Computed values

formula	space group	case	theory	remark	result	experiment
GdEuO2	R3m, no. 160	(11-20) facet, 7.7 Å thin film	PBE	-	mean nearest-neighbour (NN) spacing 2.218 angstrom; geometric slab thickness excluding atomic radii 6.034 angstrom; minimum interatomic distance 2.158 angstrom	-
niobium	Im-3m, no. 229	-	CHGNet 0.3.0 (machine-learned potential)	-	V/N 18 Å3/atom	volume = 18.07 Å³/atom (diffraction)
Bi2SbAsSeTe5	Pm, no. 6	atomically thin sheet, 1-layer	PBE+D3(BJ)	-	ionization potential 5.0 eV	-
Cd4S3Se	Cm	(010) surface, 10.6 Å film	LDA	-	calculated minimum direct band gap 1.437 eV	-
Ba3Zn2As4	C2/m	(010) surface, 4.5 Å film	PBE	-	electron affinity (EA) 2.3 eV	-
Fe2Pt8Co5Ni	I-42m, no. 121	-	LDA	-	N(E) within ~0.4 eV of EF 1.183 states/eV per atom; spin polarisation near the Fermi level -39.74 %; maximum spin magnetic moment on a single atom 2.811 μ_B	-
Heusler MnFe2Si	-	(110) facet, 7.7 Å thin film	LDA	-	mean nearest-neighbour (NN) spacing 2.316 angstrom; geometric slab thickness excluding atomic radii 5.910 angstrom; minimum interatomic distance 2.256 angstrom	-
cubic gallium antimonide	-	substitutional selenium on the antimony site (Se_Sb), 25% Se doping	PBE	-	lattice parameter along the a axis 6.199 angstrom; average of the 4 shortest interatomic distances from the doping site 2.656 angstrom; relative variation of the volume per atom -0.748 %	-
ScAgSn	P31m, no. 157	neutral scandium antisite on the tin site (Sc_Sn) (next to 6 Ag and 3 Sc), relative to the pure elements, supercell of 27 atoms	r2SCAN+D3(BJ)-ATM	doubtful: it includes the strain energy of another functional's geometry	defect formation energy 2.2 eV	-
ordered Nb0.5Ta0.5Si	Pmm2, no. 25	substitutional gallium on the silicon site (Ga_Si) (next to 2 Nb, 6 Si and 4 Ta), 25% Ga doping	PW91	-	N(E) within ~0.4 eV of EF 0.422 states/eV per atom	-
TiTaSi2	R-3m, no. 166	-	r2SCAN	-	lattice parameter along the a axis 3.599 angstrom; length of lattice vector c 17.82 angstrom	-
TaNbWC3	I4mm, no. 107	-	r2SCAN	-	N(E) within ~0.4 eV of EF 0.349 states/eV per atom	-